Simulation summary

| crystal | symmetry | case | method | calculated band gap Eg [eV] | lab value |
|---|---|---|---|---|---|
| K2RbScI6 | R3 | on the lattice of K2RbYI6 | GGA-PBEsol | 2.65 | - |
| In5ScN6 | P31m | - | evGW@r²SCAN | 1.31 | - |
| K4IBrCl2F4 | Amm2 | -4.5% biaxial strain in the (001) plane | HSE | 3.20 | - |
| SrCaYAgSe4 | P2/m | -0.8% biaxial strain in the (001) plane | HSE | 1.76 | - |
| Cs4PdPtH4 | Cmmm | - | SCAN0 | 2.74 | - |
| Hf3Se2 | I4/mmm | - | HSE06+D3(BJ) | 0.00 | - |
| Al3PAsSb | C222 | -3% uniaxial strain along [010], other dimensions held | B3PW91 | 1.97 | - |
| delafossite AgAlO2 | R-3m | +0.5% biaxial strain in the (0001) plane | LAK | 1.93 | unstrained AgAlO2 (3-layer polytype, R-3m): band gap = 3.2 eV (powder, diffuse reflectance) |
| Ge3H12GaN | R3m | - | HSE06+D3 | 5.48 | - |
| L1₂-ordered Pt3Ag | - | +1.6% biaxial strain in the (001) plane | SCAN | 0.00 | - |
| Sc3C | R-3c | - | HSE | 0.00 | - |
| Mg2CdZnTe4 | Pmm2 | - | HSE | 2.37 | - |
| Sr2Cr3As2O2 | I-4m2 | -3% biaxial strain in the (001) plane | HSE | 0.00 | - |
| Al6As5Sb | Pmm2 | on the lattice of Ga6As5Sb | r²SCAN | 1.17 | - |
| Ga2AlBP4 | P3m1 | - | TPSSh | 1.36 | - |
| LT-TiPtGe | - | +1.6% biaxial strain in the (001) plane, other dimensions held | PBEsol+SOC | 0.62 | - |
| GaB4N3P2 | Imm2 | - | HSE | 1.80 | - |
| Sr2CdSb2 | Cmc2_1 | -1% uniaxial strain along [001] | HSE | 1.22 | - |
| MnAu7 | I4/mmm | on the lattice of MnPt7 | PBEsol+DMFT | 0.00 | - |
| Al2PAs | I-42d | - | r²SCAN | 1.83 | - |
| MgZnS2 | I-42d | at 1 GPa | DD-r²SCANH | 4.87 | - |
| Mg2PtCu | Fm-3m | - | HSE | 0.00 | - |
| BaLaGa2Ge2 | P-3m1 | - | SCAN+rVV10 | 0.00 | - |
| L12 Pt3Pb | - | - | sX-LDA | 0.00 | - |
| SrCdBiF | P4/nmm | -1% uniaxial strain along [110] | HSE | 0.89 | - |
| CsLi2Br3 | P-4m2 | - | HSE | 5.77 | - |
| Cu2InAlTeSe3 | P1 | - | HSE12s | 1.57 | - |
| Ruddlesden-Popper Ba2ZrO4 | - | +6.75% shear strain between [110] and [001] | HSE | 4.60 | - |
| HfZr2TiN4 | Pmm2 | - | rev-vdW-DF2 | 0.00 | - |
| CaVSb2 | R3m | - | PBEsol+DMFT | 0.00 | - |
| Cr2MoVN4 | P3m1 | +2.4% biaxial strain in the (0001) plane, other dimensions held | HSEsol+SOC | 0.00 | - |
| antiperovskite Ca3SnO | Pm-3m | +0.75% biaxial strain in the (110) plane | HSE | 0.38 | - |